formula & space group & case & theory & result & observed \\
\hline
CH$_4$N$_2$Se & P2$_1$2$_1$2 & P = 3 GPa & HSE06+D3 & effective mass of electrons 1.10 mₑ & - \\
ScIn3Se4Te2 & Cm & - & PET-OMat-S+D3(BJ) (machine-learned potential) & isotropic shear modulus μ (Hill approximation) 14.69 GPa; aggregate Young's modulus Y (VRH) 38.68 GPa; Poisson's ratio (Hill) 0.317 & - \\
niobium molybdenum oxide (Nb$_2$MoO$_6$) & P-31m & - & BLYP+SOC & N(E) within ~0.2 eV of E$_F$ 0.719 states/eV per atom & - \\
CdAsI & P2$_1$/m & +3% biaxial strain parallel to (001) & r2SCAN+D3(BJ) & mean atomic volume 34.6 Å³ per atom & - \\
CO$_2$ & R-3c & P = 2 GPa & rVV10 & wavenumber of the lowest-lying optical phonon at the Brillouin zone centre (negative if imaginary) 47.81 cm^-1 & - \\
HfMo$_2$Si$_3$C$_6$ & P3m1 & - & OFR2 & N(E) within ~0.4 eV of E$_F$ 0.313 states/eV per atom & - \\
Cu$_2$LaNi$_2$Sc & P-3m1 & - & PET-OMat-S (machine-learned potential) & mean atomic volume 17.5 Å³ per atom & - \\
cadmium zinc telluride (Cd$_2$ZnTe$_3$) & P3m1 & - & DFT (LDA) & mean atomic volume 30.6 Å³ per atom & - \\
zinc copper sulfide (ZnCu$_3$S$_4$) & P-43m & - & vdW-DF & N(E) within ~0.2 eV of E$_F$ 0.823 states/eV per atom & - \\
W$_2$Ru$_5$Al intermetallic & Amm2 & constrained to the W$_2$Ru$_5$Co lattice & DFT (PBEsol) & N(E) within ~0.2 eV of E$_F$ 0.824 states/eV per atom; isotropic shear modulus μ (Hill approximation) 113.8 GPa; aggregate Young's modulus Y (VRH) 308.6 GPa; Poisson's ratio (Hill) 0.355; aggregate compressional wave velocity V$_P$ 6.051 km/s; transverse wave speed c$_T$ in a polycrystalline solid 2.865 km/s & - \\
ZrTi2PtSi4 & Pm & +0.8% biaxial strain in the (001) plane & DFT (r2SCAN) & N(E) within ~0.2 eV of E$_F$ 0.467 states/eV per atom; E$_{strained}$ − E$_{unstrained}$ 1.393 meV per atom; ⟨σ$_∥$⟩ (tension positive) 1.772 GPa & - \\
barium rhenium fluoride (BaReF$_6$) & R-3m & - & hybrid DFT (HSE06) & computed bandgap energy 4.06 eV & - \\
zircon-type ScVO4 & I41/amd & +3% biaxial strain in the (001) plane & hybrid DFT (HSE06) & lattice strain perpendicular to the (001) planes -1.823 % & - \\
tin titanium vanadium nitride (SnTiVN$_4$) & Cmc2$_1$ & - & DFT (PBEsol) & ΔH$_f$ -0.64 eV/atom & - \\
Al$_4$NP$_2$As & Pmm2 & - & r2SCAN+SOC & ΔH$_f$ -0.71 eV/atom & - \\
calcium lanthanum lead oxide (CaLa$_2$PbO$_6$) & R-3 & - & DFT (PBEsol) & computed minimum direct energy gap 2.981 eV & - \\
Heusler FeCo$_2$Ge & - & -1% biaxial strain parallel to (110) & DFT (PBEsol) & magnetic moment per atom 1.37 Bohr magnetons per atom & unstrained FeCo2Ge (Fm-3m): saturation moment per atom = 1.525 μB (polycrystal, magnetometry) \\
tantalum niobium vanadium carbide (Ta$_2$NbVC$_3$) & Cm & - & DFT (r2SCAN) & mean Nb-site bond distance (CN = 4) 2.181 Å & - \\
ZrRuCuAl intermetallic & F-43m & - & TM & ΔH$_f$ -0.41 eV/atom & - \\
HfTiW2Si4 & Pmmm & - & DFT (LDA) & N(E) within ~0.2 eV of E$_F$ 0.558 states/eV per atom & - \\
GeBiTe$_3$ & R-3 & constrained to the SiBiTe$_3$ lattice & MGGAC & computed bandgap energy 1.34 eV & - \\
C30H12O4 & P-1 & at 8 GPa & rVV10 & d$_{max}$ from C to its first coordination shell 1.444 Å; volumetric strain -19.33 % & - \\
ordered Al$_{0.25}$Ga$_{0.75}$N & Pmm2 & - & HSE06+BSE & n at 589 nm including e–h interaction 2.430 & - \\
silver bismuth telluride (AgBiTe$_2$) & R-3m & initialized in the P-3m1 phase & DFT (PBEsol) & calculated density 8.483 g/cm^3; nearest-neighbor distance averaged over all atoms 2.992 Å; lattice constant a 4.357 Å; c-axis length 20.44 Å; smallest separation between any bismuth atom and another atom 3.138 Å & AgBiTe2 (room-temperature phase, hexagonal): density = 8.3 g/cm³ (298 K, not thermodynamically stable, X-ray) \\